Calculated properties

1. rhombohedral YOF (R-3m): SevenNet-0 (machine-learned potential) atomic volume 13.5 Å^3/atom [measured: volume = 13.10 Å³/atom (diffraction)]
2. SnGe$_5$Si$_2$ (Cmm2), +4.5% (001) biaxial strain: HISS+SOC atomic volume 24.4 Å^3/atom
3. InGa5As6 (P31m), -1.5% uniaxial strain along [11-20]: GFN1-xTB (tight binding) atomic volume 24.0 Å^3/atom
4. InAlS3 (Cc): HSE06 atomic volume 24.7 Å^3/atom